First-principles data

Ni1 Pd1 (space group P-6m2), ferromagnetic
functional: DFT (PBE)
magnetization M: 0.55 μ_B/atom

In1 Sb1, uniaxial strain ε = +1% along [001]
functional: DFT (PBE)
atomic volume: 36.6 A^3/atom
observed: unstrained In1 Sb1 (F-43m): volume = 33.85 Å³/atom (diffraction)

Al2 Ni1 Rh1 (space group C2/m)
functional: DFT (PBE)
remark: doubtful: it includes the strain energy of another functional's geometry
formation energy: -0.56 eV atom⁻¹

Al3 Co1 Ni2 (space group P4/mmm), [100]–[001] shear strain: +2.25%
functional: MEAM (force field)
remark: doubtful: it relaxed to a cell whose proportions differ from the given one's by over 8%
strain energy E<sub>s</sub>: 2.267 meV/atom
tangential stress: 2.707 GPa

In2 Sn1 Ti12 Tl1 (space group P-6m2), uniaxial strain ε = +2.25% along [0001]
functional: DFT (PBE)
calculated electronic band gap: 0.00 eV

ordered AlSe<sub>0.75</sub>S<sub>0.25</sub> (space group P3m1), biaxial ε<sub>∥</sub> = -1.5%, (0001) plane
functional: PBE+D3(BJ)
atomic volume: 23.2 A^3/atom

ordered Ga<sub>0.5</sub>Al<sub>0.5</sub>Sb (space group C2/m)
functional: DFT (r2SCAN)
remark: without LO-TO splitting
maximum zone-center phonon frequency (no LO-TO splitting): 254 cm^-1

HfSSe (space group P3m1), P3m1 order with 25% unlike pairs
functional: r2SCAN+D3(BJ)
atomic volume: 23.6 A^3/atom

Pt1 Se4 Zr1 (space group P-3m1)
functional: GFN1-xTB (tight binding)
remark: doubtful: it relaxed to a cell whose proportions differ from the given one's by over 8%; without LO-TO splitting
maximum zone-center phonon frequency (no LO-TO splitting): 219 cm^-1

Co3 Ni1 Si8 (space group C2/m), uniaxial strain ε = +1% along [010]
functional: DFT (LDA)
density of states within about 0.4 eV of the Fermi energy: 0.284 states/eV per atom

Co6 Ni1 Pt1 (space group P-6m2)
functional: DFT (PBEsol)
density of states within about 0.2 eV of the Fermi energy: 0.704 states/eV per atom
spin polarisation of the electronic states near the Fermi level: -51.44 %
maximum local spin moment: 1.682 Bohr magnetons

C4 Hf1 Mo2 Zr1 (space group C2/m), -2.4% equibiaxial strain in (001), other strain components zero
functional: DFT (PBEsol)
avg. NN distance r<sub>NN</sub>: 2.165 Å
shortest Mo–X distance (X in the first shell): 2.142 Å
longest Mo bond length in the first coordination shell: 2.235 Å